First-principles data

Formula  Symmetry  System  Method  Remark  Result  measured
Nb2TaMo4  R3m  -  DFT (PBEsol)  -  volume 16.2 Å³ per atom  -
Sb3AlN3P  P3m1  -  MACE-MPA-0 (machine-learned potential)  doubtful: it relaxed to a cell whose proportions differ from the given one's by over 8%  bulk modulus 30 GPa  -
La4Se3O4  Amm2  -2.4% biaxial strain in the (010) plane, other dimensions held  DFT (r2SCAN)  without LO-TO splitting  highest zone-center phonon frequency 496 cm⁻¹  -
Ag2O  Imma  -  DFT (r2SCAN)  -  density 7.792 g/cm³; mean distance to the nearest neighbour 2.141 Å; lattice constant a 7.281 Å; lattice constant b 8.480 Å; lattice constant c 3.200 Å; mean distance from the O site to its 7 nearest neighbours 2.470 Å  Ag2O (cuprite type, Pn-3m): density 7.318 g/cm³ (from cell volume)
GaPSSe3  P1  -  DFT (PBEsol)  -  static dielectric constant 10.6  -
2H-CuAlO2  -  -2.4% biaxial strain in the (11-20) plane  WC  -  volume 9.7 Å³ per atom  unstrained CuAlO2 (P63/mmc): volume 9.99 Å³/atom (diffraction)
MoTiSiGe3  C2  -0.75% biaxial strain in the (010) plane  DFT (r2SCAN)  without LO-TO splitting  highest zone-center phonon frequency 369 cm⁻¹  -
YBiO2S  P3m1  -  DFT (PBEsol)  -  long-wavelength refractive index (mean over directions) 2.724; birefringence (extraordinary less ordinary index) 0.001  -